r²SCAN+rVV10 predicts that Bi2AsSe in P2/c has a volume per atom of 27 Å³/atom.
r²SCAN+rVV10 gives TlCdPaBr₆ in P3̄1c, no. 163 a volume per atom of 36 Å³/atom.
DFT-r2SCAN predicts that Y₁₂Co₆Sn in Im3̄, no. 204 has a volume per atom of 24 Å³/atom.
r²SCAN+rVV10 predicts that ordered Cs₀.₂₅Li₀.₇₅I in Pm, no. 6 has a volume per atom of 36 Å³/atom.
DFT-r2SCAN predicts that Ti6RhGa in Amm2 has a volume per atom of 16 Å³/atom.
Experimentally, Mn2GeSe4 (Pnma) has a volume of 23.35 Å³/atom (diffraction). r²SCAN+rVV10 predicts that Mn₂GeSe₄ in I4̄, no. 82 has a volume per atom of 25 Å³/atom.
r²SCAN+rVV10 gives AuBi₂ in P3̄m1, no. 164 a volume per atom of 28 Å³/atom.
DFT-r2SCAN predicts that SrZnNpO₅ in C2/c, no. 15 has a volume per atom of 15 Å³/atom.
r²SCAN+rVV10 predicts that NbMo₂Te₆ in C2/m, no. 12 has a volume per atom of 27 Å³/atom.
r²SCAN+rVV10 gives BaUHfS6 in P-31c a volume per atom of 28 Å³/atom.
r²SCAN+rVV10 gives Cs2KLaBr6 in P21/c a volume per atom of 41 Å³/atom.
r²SCAN+U predicts that MgGaVO₄ in P4₁, no. 76 has a volume per atom of 11 Å³/atom.
r²SCAN+rVV10 gives La6RhP2S3 in C2/m a volume per atom of 26 Å³/atom.
DFT-r2SCAN gives Th₂Cd₃Sn₃ in Pmmm, no. 47 a volume per atom of 26 Å³/atom.
DFT-r2SCAN predicts that Ti₅CuGa₃ in P6₃/mcm, no. 193 has a volume per atom of 16 Å³/atom.
r²SCAN+rVV10 predicts that SrPtBi₂ in Cmmm, no. 65 has a volume per atom of 29 Å³/atom.
DFT-r2SCAN gives Na₂Pt(SeO₃)₂ in C2/m, no. 12 a volume per atom of 16 Å³/atom.
DFT-r2SCAN predicts that NbWIr₆ in P4/mmm, no. 123 has a volume per atom of 15 Å³/atom.
r²SCAN+rVV10 predicts that C₁₅H₁₀N₂OS in P1̄, no. 2 has a volume per atom of 10 Å³/atom.
DFT-r2SCAN gives AgAu in Pmmn, no. 59 a volume per atom of 17 Å³/atom.
DFT-r2SCAN gives La₃AgIn₂ in P4/mmm, no. 123 a volume per atom of 30 Å³/atom.
DFT-r2SCAN gives MgNb3Ru4 in I4/mmm a volume per atom of 15 Å³/atom.
r²SCAN+rVV10 predicts that Tl₂ZnCl₄ in P2₁/m, no. 11 has a volume per atom of 28 Å³/atom.
r²SCAN+U predicts that Fe3O2F4 in P1 has a volume per atom of 11 Å³/atom.